* TaInO₄ (space group Pnc2): DFT-r2SCAN (remark: without LO-TO splitting) highest Γ-point phonon frequency 850 cm^-1 [expt.: TaInO4 (P2/c): highest zone-centre phonon = 829 cm⁻¹ (powder, Raman scattering)]
* MgSO₄ (space group I4̄): DFT-PBEsol (remark: without LO-TO splitting) highest Γ-point phonon frequency 1130 cm^-1 [expt.: MgSO4 (Pnma): highest zone-centre phonon = 1256 cm⁻¹ (powder, Raman spectroscopy)]
* GaCdZr₆ (space group Pm3̄): SevenNet-l3i5 (machine-learned potential) (remark: without LO-TO splitting) highest Γ-point phonon frequency 198 cm^-1
* InAsS₃ (space group Cmc2₁): MACE-MPA-0+D3(BJ) (machine-learned potential) (remark: without LO-TO splitting) highest Γ-point phonon frequency 331 cm^-1
* HgNaCsF₆ (space group P312): DFT-r2SCAN (remark: without LO-TO splitting) highest Γ-point phonon frequency 451 cm^-1
* Ni₂FeMn₃ (space group P4/mmm), -1.5% biaxial strain parallel to (110): SevenNet-l3i5 (machine-learned potential) (remark: doubtful: it relaxed to a cell whose proportions differ from the given one's by over 8%; without LO-TO splitting) highest Γ-point phonon frequency 271 cm^-1
* Zn₂AuTi₃ (space group P4mm): PET-OMat-S (machine-learned potential) (remark: without LO-TO splitting) highest Γ-point phonon frequency 261 cm^-1
* Bi₂SnAu₃ (space group I4/mmm): DFT-PBEsol (remark: without LO-TO splitting) highest Γ-point phonon frequency 122 cm^-1
* Nb₂HfN (space group P4/nmm): PET-OMat-S (machine-learned potential) (remark: without LO-TO splitting) highest Γ-point phonon frequency 518 cm^-1
* TiW₂Si₂C₅ (space group P3m1): PET-MAD-S 1.6 (machine-learned potential) (remark: without LO-TO splitting) highest Γ-point phonon frequency 823 cm^-1
* Nb₂Ta₂CN (space group P3m1), -1% biaxial strain parallel to (112̄0): PET-OMat-S (machine-learned potential) (remark: without LO-TO splitting) highest Γ-point phonon frequency 633 cm^-1
* TiNaKF₆ (space group P312), +3% biaxial strain parallel to (101̄0), zero out-of-plane strain: DFT-PBEsol (remark: without LO-TO splitting) highest Γ-point phonon frequency 575 cm^-1
* CdHgC₄N₄S₄ (space group I4̄), under uniaxial strain of -3% in the [100] direction: DFT-PBEsol (remark: without LO-TO splitting) highest Γ-point phonon frequency 2165 cm^-1 [expt.: unstrained CdHgC4N4S4 (I-4): highest zone-centre phonon = 2120 cm⁻¹ (FTIR absorption)]
* CuSrO₂ (space group Cmcm), +2.4% shear, axes [010] and [001]: DFT-r2SCAN (remark: without LO-TO splitting) highest Γ-point phonon frequency 578 cm^-1 [expt.: unstrained CuSrO2 (Cmcm): highest zone-centre phonon = 580 cm⁻¹ (single crystal, polarized far-infrared reflectivity fit)]
* IrMnTe (space group F4̄3m): DFT-PBEsol (remark: without LO-TO splitting) highest Γ-point phonon frequency 186 cm^-1
* Zn₃Cd₂S₂Se₃ (space group R3m): r2SCAN+D4 (remark: without LO-TO splitting) highest Γ-point phonon frequency 329 cm^-1